crystal, space group, method, atomic volume [Å3/atom], measured
MgZn2-type ThTc2, -, r²SCAN, 19, -
SiIF5, Cm, r²SCAN+D4, 19, -
monoclinic double perovskite Sr2MnTeO6, -, r²SCAN+U, 13, -
iron tantalum oxide Fe3TaO6, "P1, No. 1", r²SCAN+U, 11, -
rubidium thallium selenide Rb2Tl2Se5, "C2/c, No. 15", r²SCAN+rVV10, 35, -
BOF, "Pna21, No. 33", r²SCAN+D4, 12, -
rubidium iron oxide RbFeO2, "P63/mmc, No. 194", r²SCAN, 19, "RbFeO2 (Pbca): volume 16.86 Å³/atom (298 K, diffraction)"
CuMnSbSe4, "P222, No. 16", r²SCAN, 26, -
SrGeN2, I-42d, r²SCAN, 14, -
cesium iridium bromide Cs2IrBr6, "Fm-3m, No. 225", r²SCAN+rVV10, 32, -
TlAgS2, Pna21, r²SCAN+rVV10, 25, -
CsAlSiO4, "P63, No. 173", r²SCAN+rVV10, 16, CsAlSiO4 (Pna21): volume 16.22 Å³/atom (diffraction)